First-principles data

We ran PBE+D3 on trigonal Te (space group P3₁21) (-1.6% (0001) biaxial strain) (remark: without LO-TO splitting) and found that its ω_max(Γ) is 115 cm-1. As measured, unstrained Te (P3221) has a highest zone-centre phonon of 142 cm⁻¹ (Raman).
When LiAgGa2 (space group Fm-3m) is calculated with vdW-DF2 (remark: without LO-TO splitting), the ω_max(Γ) is 164 cm-1.
When rhombohedral AgLuO₂ (space group R3̄m) is calculated with PET-MAD-S 1.6+D3(BJ) (machine-learned potential) (remark: without LO-TO splitting), the ω_max(Γ) is 498 cm-1.
We ran DFT (PBEsol) on cubic ZrSiO₄ (space group F4̄3m) (keeping the GeSiO₄ lattice) (remark: without LO-TO splitting) and found that its ω_max(Γ) is 1402 cm-1. In the lab, unstrained ZrSiO4 (zircon, tetragonal, I41/amd) shows a highest zone-centre phonon of 1008 cm⁻¹ (Raman spectroscopy).
We ran DFT-LDA on α-quartz SiO₂ (space group P3₂21) (at a pressure of 3 GPa) (remark: without LO-TO splitting) and found that its ω_max(Γ) is 1135 cm-1. As measured, SiO2 (P3221) at ambient pressure has a highest zone-centre phonon of 1157 cm⁻¹ (1.5 K, infrared reflectivity fit).
When rhombohedral TiBiO₃ (space group R3̄) is calculated with PBE+D3(BJ) (remark: without LO-TO splitting), the ω_max(Γ) is 656 cm-1.
We ran PET-OMAD-S (machine-learned potential) on rhombohedral PtAgRu₃ (space group R3m) (remark: without LO-TO splitting) and found that its ω_max(Γ) is 266 cm-1.
When LaHgAl3 (space group I4mm) is calculated with DFT (PBE) (remark: without LO-TO splitting), the ω_max(Γ) is 330 cm-1.